Computed values

- CoPtCu (P3m1): DFT (PBEsol) magnetic moment 0.66 μB/atom
- Fe5Si3 (P63/mcm): vdW-DF-C09 magnetic moment 0.92 μB/atom [experiment: saturation moment per atom 0.606 μB (D8_8 (Mn5Si3 type), 0 K)]
- D03 Fe$_{3}$Ga: DFT (PBE) magnetic moment 1.59 μB/atom
- GdAgZrO$_{4}$ (gadolinium silver zirconium oxide) (Pbcm, no. 57): PBE+U magnetic moment 1.00 μB/atom
- MnPd (R-3m): DFT (PBE) (remark: not the ground state) magnetic moment 2.10 μB/atom
- B20 manganese monosilicide (P2$_{1}$3, no. 198): DFT (r2SCAN) magnetic moment 0.98 μB/atom [experiment: saturation moment per atom 0.2 μB (cubic B20, single crystal, SQUID magnetometry)]
- K2Cr6O13 (C2/m): DFT (r2SCAN) magnetic moment 0.57 μB/atom
- Fe2AsBr (P-6m2): DFT (PBE) magnetic moment 0.92 μB/atom
- Fe3RuPtNi (P3m1): DFT (PBE) (remark: not the ground state) magnetic moment 1.19 μB/atom
- MnCoNiSi (manganese cobalt nickel silicide) (F$\bar{4}$3m, no. 216): DFT (r2SCAN) magnetic moment 1.47 μB/atom
- MoMn intermetallic (R$\bar{3}$m, no. 166): DFT (PBEsol) (remark: not the ground state; doubtful) magnetic moment 0.29 μB/atom
- Pb2RuTaO6 (Pmm2): DFT-LDA magnetic moment 0.09 μB/atom
- Ba$_{2}$SrCr$_{3}$O$_{9}$ (barium strontium chromium oxide) (P1, no. 1): PBE+U magnetic moment 0.40 μB/atom
- Ba$_{4}$MoWCr$_{2}$O$_{12}$ (I4/mmm, no. 139), using the Sr$_{4}$MoWCr$_{2}$O$_{12}$ cell parameters: DFT-LDA magnetic moment 0.19 μB/atom
- BaSb$_{2}$Cr$_{2}$O$_{8}$ (R$\bar{3}$, no. 148): PBE+U magnetic moment 0.46 μB/atom
- Li2MoCo3O8 (Cc): DFT (r2SCAN) magnetic moment 0.07 μB/atom